Simulation summary

DFT (PBEsol) gives rhombohedral ordered Cd0.5Zn1.5GeO4 (space group No. 166) a frequency of the lowest Γ-point optical mode (negative values denote imaginary frequencies) of 74.71 1/cm.
rVV10 gives monoclinic Tl3TeI (space group No. 12) (remark: without LO-TO splitting) a maximum zone-center phonon frequency (no LO-TO splitting) of 102 1/cm.
v2-sregTM gives cubic Mg6GeO8 (space group No. 225) (at 6 GPa) a calculated minimum direct band gap of 4.870 eV.
PET-OMat-S (machine-learned potential) predicts that rhombohedral Cd5Sn3Se8 (space group No. 166) (+3% biaxial strain in the (0001) plane) has a frequency of the lowest Γ-point optical mode (negative values denote imaginary frequencies) of -43.76 1/cm.
GW (G0W0@PBEsol) gives Na3As-type Li3P (at 3 GPa) a calculated E_gap of 1.36 eV.
DFT (PBEsol) gives wurtzite CdS (+0.5% biaxial strain in the (11-20) plane) a volume per atom of 24.9 Å^3/atom. When unstrained CdS (P63mc) is measured, the volume is 25.12 Å³/atom (diffraction).
hybrid DFT (HSE06) gives Sr2AgAl (space group C2) a volume per atom of 33.6 Å^3/atom.
PBEsol+DMFT predicts that tetragonal Sc3Co2Ga (space group No. 123) (-1.2% uniaxial strain along [001]) has a max. long-lived d moment (PM state) of 0.363 Bohr magnetons, a largest instantaneous d-shell magnetic moment of 1.461 Bohr magnetons and a quasiparticle mass enhancement 1/Z of 1.559.
HISS predicts that ScNbMoGa (space group P4mm) has a density of states within about 0.2 eV of the Fermi energy of 0.467 states/eV per atom and a mean carrier speed at the Fermi energy of 4.323 10⁵ m/s.
WC predicts that tetragonal ordered Sn0.125Ge0.125Si0.75 (space group No. 111) (remark: doubtful: the gap is so narrow that the bands may be crossed or inverted) has a calculated minimum direct band gap of 0.065 eV.
SOGGA predicts that Na3TaS4 (space group P-43m) has a volume per atom of 40.4 Å^3/atom.
hybrid DFT (HSE06) gives HfFeNiSi2 (space group I-4m2) a C33 of 368.5 GPa, a C44 of 126.4 GPa, a νH of 0.246, an aggregate compressional wave velocity VP of 6.457 km s⁻¹, a transverse sound velocity vt of the polycrystalline aggregate of 3.749 km s⁻¹ and a Debye characteristic temperature from elastic data of 524.0 K.
DFT (PBEsol) gives tetragonal CuTiGe (space group No. 139) a frequency of the lowest Γ-point optical mode (negative values denote imaginary frequencies) of 122.6 1/cm, a phonon-limited basal-plane resistivity at 300 K of 11.92 μΩ-cm, a c-axis ρe-ph at 300 K of 16.09 μΩ-cm, an electron-phonon coupling constant λ of 0.152 and an electron mean free path at 300 K of 13.63 nm.
DFT (r2SCAN) gives orthorhombic SrAg2GeS4 (space group No. 23) a conduction-band effective mass of 0.26 mₑ.
DFT (PBEsol) gives SrCoIn2 (space group Cmcm) a calculated E_gap of 0.00 eV.
DFT (PBEsol) predicts that tetragonal ordered TaGe0.5Si1.5 (space group No. 99) has a volume per atom of 14.8 Å^3/atom.
BEEF-vdW predicts that cubic V3In (space group No. 223) has a ΔHf of 0.19 eV atom⁻¹.
LDA (VWN) predicts that tetragonal BaAl2AgSi (space group No. 107) has a density of states within about 0.2 eV of the Fermi energy of 0.316 states/eV per atom.
DFT (PBEsol) gives orthorhombic VPd2 (space group No. 71) (-1.6% uniaxial strain along [001]) (remark: without LO-TO splitting) a maximum zone-center phonon frequency (no LO-TO splitting) of 234 1/cm.
PBEsol+U predicts that tetragonal YTi2Mn3 (space group No. 123) has a density of states within about 0.2 eV of the Fermi energy of 0.951 states/eV per atom, a spin polarization ratio near the Fermi energy of -58.80 % and a maximum atom-resolved spin moment of 1.569 Bohr magnetons.
hybrid DFT (HSE06) gives MgRh2In (space group P4/mmm) (remark: without LO-TO splitting) a maximum zone-center phonon frequency (no LO-TO splitting) of 288 1/cm.
WC predicts that tetragonal Cr2Mn3Al (space group No. 123) (at 10 GPa) has a density of states within about 0.2 eV of the Fermi energy of 0.659 states/eV per atom.
PET-OMat-S (machine-learned potential) predicts that cubic HfNi3 (space group No. 221) has a volume per atom of 12.8 Å^3/atom.
optB86b-vdW gives orthorhombic ordered Ga0.75Al0.25P0.25As0.75 (space group No. 25) (-3% biaxial strain in the (001) plane) a volume per atom of 21.8 Å^3/atom.